DFT results

Within DFT-PBE, Si2N2O [Cmc21] (+2.4% biaxial strain in the (001) plane) is found to have a calculated energy band gap of 4.51 eV.
Within DFT-PBEsol, trigonal Zr₄In₂BO [P-3m1, No. 164] (6 GPa) is found to have a calculated energy band gap of 0.00 eV.
cubic Na₂Ca₃Te₄ [P-43m, No. 215] was studied in DFT (LDA), where its calculated energy band gap equals 2.82 eV.
In the lab, unstrained AlSb (zincblende, F-43m) shows a band gap of 1.62 eV. Within DFT-HSE06, wurtzite AlSb [P6₃mc, No. 186] ((11-20) plane strained biaxially by -0.5%) is found to have a calculated energy band gap of 1.45 eV.
tetragonal ordered Ba₀.₅Sr₀.₅HfO₃ [P4/mmm, No. 123] (12 GPa) was studied in HSE06@PBE, where its calculated energy band gap equals 5.58 eV.
As measured, ZrTiO4 (alloy, Pbcn) has a band gap of 3.65 eV (diffuse reflectance at room temperature). Within DFT (LDA), ZrTiO4 [P2/c] is found to have a calculated energy band gap of 2.74 eV.
rhombohedral ordered K₀.₅Na₀.₅SbO₃ [R3, No. 146] was studied in DFT-r2SCAN, where its calculated energy band gap equals 3.05 eV.
monoclinic ordered CdS₀.₇₅Se₀.₂₅ [Cm, No. 8] ((001)-plane biaxial strain: -4.5%, cell clamped out of plane) was studied in HSE06@PBE, where its calculated energy band gap equals 1.88 eV.
As measured, unstrained BaAg2GeS4 (tetragonal, I-42m) has a band gap of 2.02 eV. tetragonal BaAg₂GeS₄ [I-42m, No. 121] ((001) plane strained biaxially by +3%) was studied in HSE06@PBE, where its calculated energy band gap equals 1.33 eV.
monoclinic ordered SnS₀.₅Se₀.₂₅Te₀.₂₅ [Pm, No. 6] ((100)-plane biaxial strain: +1%, cell clamped out of plane) was studied in PBE0@PBE, where its calculated energy band gap equals 1.55 eV.
orthorhombic GeZrO₄ [Cmmm, No. 65] was studied in PW91, where its calculated energy band gap equals 1.03 eV.
Within DFT-r2SCAN, hexagonal ZnSn₃ [P6₃/mmc, No. 194] is found to have a calculated energy band gap of 0.00 eV.
rhombohedral In₂NSb [R3m, No. 160] (uniaxially strained by -0.75% along [11-20]) was studied in DFT-PBEsol, where its calculated energy band gap equals 0.00 eV.
Within HSE06+SOC, tetragonal ordered Mg₀.₅Cd₀.₅O [P4/mmm, No. 123] is found to have a calculated energy band gap of 1.90 eV.
trigonal In₂Ga₃AlN₆ [P3m1, No. 156] was studied in RPBE, where its calculated energy band gap equals 0.99 eV.
Experimentally, unstrained NbSn2 (Fddd) has a band gap of 0 eV (a metal, no gap). orthorhombic NbSn₂ [Fddd, No. 70] (uniaxially strained by -1.2% along [001]) was studied in DFT-PBEsol, where its calculated energy band gap equals 0.00 eV.
Experimentally, InN (P63mc) at ambient pressure has a band gap of 0.7 eV (300 K, direct). Within PBE+SOC, wurtzite InN [P63mc] (at 0.5 GPa) is found to have a calculated energy band gap of 0.00 eV.
hexagonal WNb₂CN₂ [P-6m2, No. 187] was studied in SCAN, where its calculated energy band gap equals 0.00 eV.
In experiments on MgGeN2 (Pna21), the band gap is 4.28 eV (film, optical transmittance). Within DFT-PBEsol, MgGeN2 [R3m] (-0.8% biaxial strain in the (0001) plane) is found to have a calculated energy band gap of 0.28 eV.
monoclinic Sn₂PbSi₅ [Cm, No. 8] was studied in DFT-PBE, where its calculated energy band gap equals 0.00 eV.
NbSiC2 [P3m1] (+1% biaxial strain in the (0001) plane) was studied in WC, where its calculated energy band gap equals 0.00 eV.
Within DFT-PBEsol, monoclinic GaAl₅N₃P₃ [Cm, No. 8] is found to have a calculated energy band gap of 0.34 eV.
tetragonal NiCoSi₂ [P4/mmm, No. 123] (cell parameters taken from IrCoSi₂) was studied in DFT-PBE, where its calculated energy band gap equals 0.00 eV.
When La2O3 (P-3m1) is measured, the band gap is 5.4 eV. A-La₂O₃ was studied in HSE06@PBE, where its calculated energy band gap equals 5.72 eV.
Within r2SCAN+rVV10, OsGe [P213] is found to have a calculated energy band gap of 0.45 eV.
monoclinic Sn₃S₂Se₄ [C2/m, No. 12] was studied in r2SCAN+rVV10, where its calculated energy band gap equals 0.88 eV.
Within MS2, rhombohedral ScAlO₃ [R3c, No. 161] is found to have a calculated energy band gap of 5.27 eV.
In experiments on AgAlO2 (orthorhombic β, Pna21) at ambient pressure, the band gap is 2.95 eV. AgAlO2 [R3m] (at 4.5 GPa) was studied in DFT-r2SCAN, where its calculated energy band gap equals 1.53 eV.
trigonal ordered MoS₀.₂₅Se₁.₇₅ [P3m1, No. 156] was studied in DFT-r2SCAN, where its calculated energy band gap equals 0.70 eV.
Within optB88-vdW, trigonal V₄CN₃ [P3m1, No. 156] (3 GPa) is found to have a calculated energy band gap of 0.00 eV.
Within DFT-PBEsol, trigonal ordered Mg₀.₅Zn₀.₅Se [P3m1, No. 156] is found to have a calculated energy band gap of 1.57 eV.
Within vdW-DF-cx, monoclinic ordered PdNiGe₀.₅Si₁.₅ [Pm, No. 6] is found to have a calculated energy band gap of 0.00 eV.